Simulation summary

PtZrS<sub>4</sub> (No. 10), lattice parameters set to TiPtS<sub>4</sub> values
functional: PBE+D3(BJ)
remark: without LO-TO splitting
highest optical phonon frequency at Γ: 365 cm⁻¹

ordered CoGe<sub>0.25</sub>Si<sub>0.75</sub> (No. 146)
functional: GFN1-xTB (tight binding)
remark: without LO-TO splitting
highest optical phonon frequency at Γ: 410 cm⁻¹

ordered Ge<sub>0.75</sub>Si<sub>0.25</sub> (No. 160), biaxially strained by +2.4% in the (11-20) plane, cell otherwise fixed
functional: DFT-PBE
remark: without LO-TO splitting
highest optical phonon frequency at Γ: 363 cm⁻¹

4H-germanium carbide, biaxially strained by +2% in the (0001) plane, cell otherwise fixed
functional: DFT (LDA)
remark: without LO-TO splitting
highest optical phonon frequency at Γ: 774 cm⁻¹

Ni<sub>2</sub>AuPt<sub>3</sub>Fe<sub>2</sub> (No. 25)
functional: SevenNet-0 (machine-learned potential)
remark: without LO-TO splitting
highest optical phonon frequency at Γ: 198 cm⁻¹

HfSi5Ge6 (P3m1)
functional: PET-MAD-S 1.6 (machine-learned potential)
remark: without LO-TO splitting
highest optical phonon frequency at Γ: 404 cm⁻¹

cubic double perovskite barium magnesium tungstate, biaxial ε<sub>∥</sub> = +0.8%, (001) plane
functional: DFT-PBEsol
remark: without LO-TO splitting
highest optical phonon frequency at Γ: 802 cm⁻¹
measured: unstrained Ba2MgWO6 (Fm-3m): highest zone-centre phonon = 812 cm⁻¹ (powder, Raman)

ZnBeS<sub>2</sub> (No. 156)
functional: MACE-MPA-0 (machine-learned potential)
remark: without LO-TO splitting
highest optical phonon frequency at Γ: 517 cm⁻¹

InGaAsSb (Pmm2)
functional: PBEsol+D3(BJ)
remark: without LO-TO splitting
highest optical phonon frequency at Γ: 235 cm⁻¹

CaSr<sub>2</sub>F<sub>6</sub> (No. 71), external pressure of 5 GPa
functional: DFT-PBEsol
remark: without LO-TO splitting
highest optical phonon frequency at Γ: 374 cm⁻¹

CO2 (P6222)
functional: DFT-PBE
remark: without LO-TO splitting
highest optical phonon frequency at Γ: 1204 cm⁻¹
measured: CO2 (alpha-CO2 (cubic), Pa-3): highest zone-centre phonon = 2344 cm⁻¹ (film, 65 K, infrared transmission spectroscopy)

ordered Cd<sub>0.5</sub>Hg<sub>0.5</sub>S (No. 156), biaxial ε<sub>∥</sub> = -2.4%, (10-10) plane
functional: Stillinger-Weber (force field)
remark: without LO-TO splitting
highest optical phonon frequency at Γ: 380 cm⁻¹